First-principles data

ordered Zr$_{0.5}$Ti$_{0.5}$O$_2$ [Cmmm, No. 65], (100)-plane biaxial strain: -0.8% by rigid-ion Morse (force field) (remark: without LO-TO splitting) -> highest optical phonon frequency at Γ 928 cm^-1; vs observed: unstrained Zr0.5Ti0.5O2 (alloy, Pbcn): highest zone-centre phonon 799 cm⁻¹ (Raman spectroscopy)